Calculated properties

Crystal  Space group  Theory  Remark  Result  experimental value
GdHO  F-43m  DFT-r2SCAN  -  calculated minimum direct band gap 3.86 eV  -
Yb4Mg4Fe3H22  P-43m  DFT-HSE06  -  calculated minimum direct band gap 1.92 eV; calculated energy gap including spin-orbit interaction 1.35 eV; calculated smallest same-k valence-to-conduction gap with SOC 1.35 eV  -
TmMnO3  Pnma  DFT-HSE06  4f levels left out  calculated minimum direct band gap 1.96 eV  -
MnTiVS4  Cm  DFT-HSE06  -  calculated minimum direct band gap 0.79 eV  -
wurtzite BP  P63mc  DFT-HSE06  -  calculated minimum direct band gap 3.62 eV; calculated energy gap including spin-orbit interaction 1.68 eV  BP (F-43m): smallest direct gap = 4.25 eV (film, photo- and electroreflectance); BP (phase not stated): band gap = 2.1 eV (approximate value)
MgCoSi2O6  C2/c  r2SCAN+U  -  calculated minimum direct band gap 3.54 eV  -
RbMgInP2  C2/m  r2SCAN+rVV10  -  calculated minimum direct band gap 1.42 eV  -
LaAuOTe  Cmme  DFT-HSE06  -  calculated minimum direct band gap 1.83 eV; calculated energy gap including spin-orbit interaction 1.00 eV; calculated smallest same-k valence-to-conduction gap with SOC 1.67 eV  -
ordered Sr0.5Ca0.5AgBi  P3m1  r2SCAN+rVV10  -  calculated minimum direct band gap 0.06 eV; calculated energy gap including spin-orbit interaction 0.00 eV  -
ThHTeBr  R3m  DFT-HSE06  -  calculated minimum direct band gap 2.80 eV; calculated energy gap including spin-orbit interaction 2.31 eV; calculated smallest same-k valence-to-conduction gap with SOC 2.57 eV  -
LaHf2F11  Ibam  DFT-HSE06  -  calculated minimum direct band gap 9.11 eV; calculated energy gap including spin-orbit interaction 9.00 eV; calculated smallest same-k valence-to-conduction gap with SOC 9.10 eV  -
C10H13N5O4  P2_1  DFT-HSE06  -  calculated minimum direct band gap 4.75 eV; calculated energy gap including spin-orbit interaction 4.73 eV  -
ordered Rb0.5K1.5CrO4  P-3m1  DFT-HSE06  -  calculated minimum direct band gap 4.60 eV; calculated energy gap including spin-orbit interaction 4.52 eV  -
CaAgTeF  P4/nmm  DFT-HSE06  -  calculated minimum direct band gap 2.17 eV; calculated energy gap including spin-orbit interaction 1.94 eV; calculated smallest same-k valence-to-conduction gap with SOC 1.94 eV  -
Cs2RbLaBr6  P2_1/c  DFT-HSE06  -  calculated minimum direct band gap 5.91 eV; calculated energy gap including spin-orbit interaction 5.73 eV; calculated smallest same-k valence-to-conduction gap with SOC 5.73 eV  -
C34H20  C2  DFT-HSE06  -  calculated minimum direct band gap 2.89 eV; calculated energy gap including spin-orbit interaction 2.89 eV  -